Ag₂PbTe₄Zn (space group I4̄2m, No. 121) by PET-MAD-S 1.6 (machine-learned potential) => formation energy per atom -0.24 eV per atom
CsSnTe3 (space group P-1) by r²SCAN => theoretical E_gap 1.06 eV
Sr2PbO4-type cadmium stannate, biaxial ε_∥ = +1.2%, (100) plane by MACE-MPA-0 (machine-learned potential) => lowest ω_opt(Γ) (< 0 if imaginary) 67.47 cm⁻¹
C₄SiTiV₂ (space group P3m1, No. 156) by BEEF-vdW => theoretical E_gap 0.00 eV
HTeTl (space group P1̄, No. 2) by LDA (remark: without LO-TO splitting) => top zone-centre optical mode 4170 cm⁻¹
LiFeHf2O6 (space group R3), on the lattice of LiFeTi2O6 by HSE06 => magnetic moment 0.50 Bohr magnetons per atom
germanium diselenide (GeSe₂) (space group P6₃mc, No. 186), biaxial ε_∥ = -3%, (0001) plane by LDA => atomic volume 20.9 Å3/atom
HfPt₇ (space group Fm3̄m, No. 225) by PBEsol => lowest ω_opt(Γ) (< 0 if imaginary) 80.39 cm⁻¹, electron-phonon coupling parameter 0.298, electron MFP at room temperature 6.557 nm
GaInN₂ (space group P3m1, No. 156), 6 GPa by GLLB-SC => theoretical E_gap 1.20 eV [experiment: In0.5Ga0.5N (alloy, wurtzite, P63mc): band gap = 1.75 eV (film, 295 K, optical absorption)]
AlBi₂O₆Sc (space group R3̄, No. 148) by HSE06 => theoretical smallest direct gap 3.835 eV
Ag₄GaInZn₂ (space group Cmmm, No. 65) by rMS-RPBEl => atomic volume 17.0 Å3/atom
Cd₂GeSb₄Si (space group I4̄, No. 82), 3 GPa by r²SCAN (remark: without LO-TO splitting) => top zone-centre optical mode 348 cm⁻¹
In2GaAsSb2 (space group P-4m2), at 6 GPa by PBEsol => atomic volume 27.6 Å3/atom
silver bismuthate (AgBiO₃) (space group C2/m, No. 12) by r²SCAN => formation energy per atom -0.66 eV per atom
AuBaCu (space group P6̄m2, No. 187) by r2SCAN+D3(BJ)-ATM => in-plane ρλ product 19.25 10⁻¹⁶ Ω m², ρ_0λ along c 33.13 10⁻¹⁶ Ω m²
Ca2NF (space group I41/amd) by PET-MAD-S 1.6 (machine-learned potential) => atomic volume 15.4 Å3/atom
Cl₂Cs₂HfI₄ (space group C2/m, No. 12) by r²SCAN => mean interatomic distance between cesium and its 11 nearest neighbouring atoms 4.014 Å
CdHg₂S₃ (space group Cc, No. 9) by r2SCAN+SOC (remark: doubtful: it includes the strain energy of another functional's geometry) => formation energy per atom -0.44 eV per atom
HgSe₄SiTl₂ (space group I4̄2m, No. 121), biaxial ε_∥ = -1.5%, (100) plane by r²SCAN => lowest ω_opt(Γ) (< 0 if imaginary) 18.79 cm⁻¹
SrEuIr4Ge4 (space group Cmmm) by HSE06 => density of states within about 0.2 eV of the Fermi energy 0.222 states/eV per atom, spin polarisation near the Fermi level 7.24 %, arithmetic mean of the Voigt and Reuss shear moduli 80.25 GPa, Hill-averaged Young's modulus 194.3 GPa, largest local spin magnetic moment μ_spin 6.945 Bohr magnetons, polycrystalline Poisson's ratio ν (Hill average) 0.210
Au₃Bi₂Ge (space group I4/mmm, No. 139) by r2SCAN+SOC => atomic volume 23.5 Å3/atom
rutile iridium oxide by optB88-vdW => atomic volume 11.0 Å3/atom [experiment: volume = 10.68 Å³/atom (diffraction)]
MnO₆Pd₂Pt (space group Cmmm, No. 65), biaxial ε_∥ = -0.75%, (001) plane by PBEsol+SOC => density of states within about 0.2 eV of the Fermi energy 0.399 states/eV per atom, largest local spin magnetic moment μ_spin 4.078 Bohr magnetons, largest single-atom μ_orb (magnitude) 0.016 Bohr magnetons
BaAl2S4 (space group I422) by r²SCAN (remark: without LO-TO splitting) => top zone-centre optical mode 516 cm⁻¹